Calculated properties

Calculations on Zn3CdS4 (P-43m) with PBE yield a crystal density of 4.205 g/cc, an average nearest-neighbour interatomic distance of 2.393 Å, a lattice parameter along the a axis of 5.566 Å, an avg. distance from Zn to its 4 NNs of 2.373 Å and an avg. distance from Cd to its 4 NNs of 2.530 Å.
Calculations on Li4TaBiNbVO12 (R3) with PBEsol yield a crystal density of 6.007 g/cc, an average nearest-neighbour interatomic distance of 1.908 Å, a lattice parameter along the a axis of 5.127 Å, a c of 27.44 Å, an avg. distance from Nb to its 6 NNs of 1.996 Å and an avg. distance from V to its 6 NNs of 1.892 Å.
Calculations on LiNbO3-type zinc metagermanate (R3c) with PBEsol yield a crystal density of 6.447 g/cc, an average nearest-neighbour interatomic distance of 1.900 Å, a lattice parameter along the a axis of 5.035 Å, a c of 13.09 Å and an avg. distance from Ge to its 6 NNs of 1.921 Å.
With PBE, we obtain for PbCd2O4 (I4/mmm) a crystal density of 7.718 g/cc, an average nearest-neighbour interatomic distance of 2.093 Å, a lattice parameter along the a axis of 4.285 Å, a c of 11.63 Å and an avg. distance from Cd to its 9 NNs of 2.792 Å.
With PBE, we obtain for ordered LiGa0.5Al0.25In0.25O2 (C2) a crystal density of 3.807 g/cc, an average nearest-neighbour interatomic distance of 1.878 Å, a lattice parameter along the a axis of 7.635 Å, a b lattice parameter of 7.685 Å, a c of 6.498 Å and a conventional unit-cell parameter β of 90.56 degrees.
Calculations on Sn2GeC (P-4m2) with PBEsol yield a crystal density of 6.171 g/cc, an average nearest-neighbour interatomic distance of 2.351 Å, an avg. distance from Ge to its 4 NNs of 2.567 Å and an avg. distance from C to its 4 NNs of 2.279 Å.
Calculations on ZrPd4Si (P-6) with r²SCAN yield a crystal density of 9.664 g/cc, an average nearest-neighbour interatomic distance of 2.594 Å, a lattice parameter along the a axis of 7.272 Å, a c of 6.135 Å and an avg. distance from Zr to its 9 NNs of 2.771 Å.
With r²SCAN, we obtain for chalcopyrite magnesium silicon arsenide a crystal density of 3.592 g/cc, an average nearest-neighbour interatomic distance of 2.424 Å, a lattice parameter along the a axis of 5.911 Å, a c of 10.70 Å and an avg. distance from Si to its 4 NNs of 2.360 Å. When MgSiAs2 (I-42d) is measured, a = 5.908, c = 10.6 Å.
With PBEsol, we obtain for SiSn (Cm) a crystal density of 4.558 g/cc, an average nearest-neighbour interatomic distance of 2.490 Å, a lattice parameter along the a axis of 13.98 Å, a b lattice parameter of 4.226 Å, a c of 11.99 Å and a conventional unit-cell parameter β of 115.1 degrees.
Calculations on ordered Cs0.5K0.5Ba2AsBr2 (Imm2) with PBE yield a crystal density of 4.042 g/cc, an average nearest-neighbour interatomic distance of 3.361 Å, a lattice parameter along the a axis of 4.680 Å, a b lattice parameter of 25.70 Å, a c of 8.134 Å and an avg. distance from Cs to its 6 NNs of 3.579 Å.
With PBEsol, we obtain for Ti2HfN3 (Immm) a crystal density of 8.692 g/cc, an average nearest-neighbour interatomic distance of 2.126 Å, a lattice parameter along the a axis of 3.056 Å, a b lattice parameter of 4.321 Å, a c of 9.151 Å and an avg. distance from Hf to its 6 NNs of 2.178 Å.
Calculations on ordered CdTe0.25Se0.5S0.25 (P-42m) with r²SCAN yield a crystal density of 5.400 g/cc, an average nearest-neighbour interatomic distance of 2.630 Å, a lattice parameter along the a axis of 6.176 Å, a c of 6.186 Å and an avg. distance from Cd to its 4 NNs of 2.678 Å.
With PBEsol, we obtain for Ta2YLaO8 (C2) a crystal density of 7.754 g/cc, an average nearest-neighbour interatomic distance of 1.978 Å, a lattice parameter along the a axis of 7.052 Å, a b lattice parameter of 11.13 Å, a c of 5.086 Å and a conventional unit-cell parameter β of 129.6 degrees.
With r²SCAN, we obtain for ordered Mg0.5Zn0.5Hf2N3I (I4/mmm) a crystal density of 9.035 g/cc, an average nearest-neighbour interatomic distance of 2.281 Å, a lattice parameter along the a axis of 4.482 Å, a c of 20.88 Å, an avg. distance from Mg to its 6 NNs of 2.208 Å and an avg. distance from Zn to its 6 NNs of 2.235 Å.
With r²SCAN, we obtain for ordered MgSi0.5Ge0.5P2 (I-4) a crystal density of 2.654 g/cc, an average nearest-neighbour interatomic distance of 2.332 Å, a lattice parameter along the a axis of 5.735 Å, a c of 10.39 Å, an avg. distance from Si to its 4 NNs of 2.249 Å and an avg. distance from Ge to its 4 NNs of 2.332 Å.
With PBEsol, we obtain for AgLi2Na2Cl3Br2 (Imm2) a crystal density of 3.443 g/cc, an average nearest-neighbour interatomic distance of 2.683 Å, a lattice parameter along the a axis of 3.880 Å, a b lattice parameter of 5.563 Å, a c of 19.39 Å and an avg. distance from Na to its 6 NNs of 2.806 Å.